First-principles data

ordered Sc0.25In0.25Al0.5N (Pmm2), neutral In vacancy, 32-atom cell
functional: PBE0-1/3
net magnetic moment of the simulation cell (spin only): 3 Bohr magnetons
largest atomic spin magnetic moment: 0.321 Bohr magnetons

TaMo3S7Se (P3m1), neutral Se vacancy, 48-atom cell
functional: SCAN+rVV10
electronic DOS in a window of about ±0.4 eV centered on the Fermi energy: 0.223 states/eV per atom

Ca3 La2 (R-3m)
functional: r2SCAN+SOC
electronic DOS in a window of about ±0.2 eV centered on the Fermi energy: 1.213 states/eV per atom

Li2 O1 (Fm-3m), (311) face, 18.0 Å film
functional: r2SCAN+D3(BJ)-ATM
specific surface energy: 1.93 J/m²

WReSe4 (Pmmn)
functional: rVV10
B_0: 47 GPa

Ac1 Ba1 I1 O2 (I4mm)
functional: optPBE-vdW
average volume per atom: 27.7 Å³/atom

alpha-GeSe (Pnma), Sn-on-Se substitution, 1 in 16
functional: HSE06
calculated widest gap in the density of states around E_F: 0.381 eV
calculated electronic gap between occupied and empty levels: 0.381 eV
measured: undoped GeSe (Pnma): band gap = 1.2 eV (optical)

Mo3 Se2 Te6 Ti1 (P3m1), neutral Se vacancy (next to 3 Ti), 36-atom cell, from the pure elements
functional: vdW-DF-C09
remark: doubtful: it includes the strain energy of another functional's geometry
formation enthalpy: 1.31 eV

Cd3 Pb1 Se2 Te2 (Cm), Cl-on-Se substitution (4-fold site), 1 in 8
functional: N12
remark: doubtful: it includes the strain energy of another functional's geometry
substitutional energy: 0.09 eV

ordered PtSe1.6Te0.4 (P-3m1), neutral Se antisite on the Pt site (site 1 of 3), 45-atom cell
functional: HSEsol
electronic DOS in a window of about ±0.4 eV centered on the Fermi energy: 0.199 states/eV per atom

Mg5 Ni1 (P4/mmm), (110) face, 6.6 Å film
functional: PBEsol
workfunction: 3.70 eV

Pt1 Sr2 Zn1 (P21/m), (010) face, 8.8 Å film
functional: HSE06
calculated band gap E_g: 0.00 eV